First-principles data

## Ta$_{2}$Re$_{2}$SeTe$_{7}$ (No. 156), at p = 3 GPa
r²SCAN+rVV10 results
density of states N(E) averaged over approximately E$_{F}$ ± 0.4 eV: 0.671 states/eV per atom

## hafnium titanium nitride (HfTi$_{3}$N$_{4}$) (No. 123), +0.5% (001) biaxial strain
GFN1-xTB (tight binding) results
strain energy: 0.753 meV/atom
average in-plane stress (tensile positive): 2.228 GPa

## lanthanum iridium germanide (LaIrGe$_{3}$) (No. 107), at p = 6 GPa
DFT-PBE results
relative volume change: -5.046 %

## GeSi$_{2}$N$_{4}$ (No. 11), +1.6% (001) biaxial strain
GFN1-xTB (tight binding) results
calculated band gap: 3.51 eV

## barium mercury fluoride (BaHgF$_{4}$) (No. 166)
rev-vdW-DF2 results
average electron effective mass: 0.57 m0

## YTaBr$_{7}$Cl (No. 1), -2.4% (100) biaxial strain
PBE+D3(BJ) results
remark: doubtful
average electron effective mass: 1.95 m0

## iron palladium boride (FePd$_{3}$B$_{4}$) (No. 6)
DFT-PBEsol results
atomic volume: 9.6 Å³ per atom

## H$_{2}$FeSeO$_{5}$ (No. 15)
RPBE+U results
maximum site-projected spin moment: 3.764 Bohr magnetons

## hafnium disulfide (HfS$_{2}$), sheet
DFT-PBE results
lowest optical phonon frequency at Γ (imaginary shown as negative): 142.9 cm-1

## magnesium tantalate (MgTa$_{2}$O$_{6}$) (No. 136)
DFT-PBEsol results
remark: doubtful: the k-points may have missed a band edge, or a crossing of bands
average electron effective mass: 1.31 m0

## CdHgSSe (R3m)
revPBE results
remark: without LO-TO splitting
highest phonon wavenumber at q = 0 (without LO–TO splitting): 257 cm-1

## Ti$_{4}$Se$_{5}$Te$_{3}$ (No. 6), constrained to the Mo$_{4}$Se$_{5}$Te$_{3}$ lattice
r²SCAN+D3(BJ) results
nearest-neighbor distance averaged over all atoms: 2.558 Å
avg. NN distance at the Ti site (6 neighbors): 2.608 Å

## cadmium mercury sulfide (Cd$_{3}$HgS$_{4}$) (No. 156), ε_[11$\bar{2}$0] = -2%, uniaxial
PBE0@PBE results
calculated smallest valence-to-conduction band gap at the same k-point: 2.125 eV

## ZrNbCN (R3m)
DFT-PBE results
atomic volume: 11.8 Å³ per atom

## Al$_{3}$PAsSb (No. 44)
DFT (r2SCAN) results
aggregate shear-wave velocity V$_{S}$: 3.435 km/s
θ$_{D}$^el: 393.6 K

## SrTiO3 (R3m)
GW (G0W0 from PBE) results
calculated smallest valence-to-conduction band gap at the same k-point: 3.871 eV
expt.: SrTiO3 (Pm-3m): smallest direct gap = 3.85 eV (spectroscopic ellipsometry at room temperature)

## WO3 (Pm-3m), -2% uniaxial strain along [110]
GW (G0W0 from PBE) results
calculated smallest valence-to-conduction band gap at the same k-point: 2.110 eV
expt.: unstrained WO3 (P21/c): smallest direct gap = 3.5 eV (direct optical gap, photoelectrochemical)

## copper cadmium tin oxide (Cu$_{2}$CdSnO$_{4}$) (No. 164), (10$\bar{1}$0) biaxial strain, ε$_{∥}$ = +1%, ε$_{⊥}$ = 0
DFT-PBEsol results
remark: doubtful
net magnetic moment μ: 0.07 Bohr magnetons per atom

## CoAg intermetallic (No. 187)
RPBE results
formation energy from the elements: 0.46 eV per atom

## BiNbO4 (Cmmm)
GW (G0W0 from PBE) results
calculated smallest valence-to-conduction band gap at the same k-point: 2.064 eV
expt.: BiNbO4 (P-1): band gap = 3.36 eV (powder, diffuse reflectance)

## magnesium zinc oxide (MgZnO$_{2}$) (No. 156), (0001) biaxial strain, ε$_{∥}$ = +1%, ε$_{⊥}$ = 0
PW91 results
average electron effective mass: 0.25 m0

## hexagonal La2O2S (P-3m1), +0.75% biaxial strain in the (0001) plane
LDA (VWN) results
calculated smallest valence-to-conduction band gap at the same k-point: 3.016 eV

## zirconium tungsten titanium silicide (ZrW$_{2}$TiSi$_{4}$) (No. 25)
PET-OMat-S (machine-learned potential) results
atomic volume: 15.8 Å³ per atom

## barium aluminum silicide (Ba$_{3}$Al$_{2}$Si$_{2}$) (No. 71), -1.5% (100) biaxial strain
DFT (r2SCAN) results
maximum distance from Ba to its first-shell neighbors: 3.646 Å
strain perpendicular to the (100) plane: 0.543 %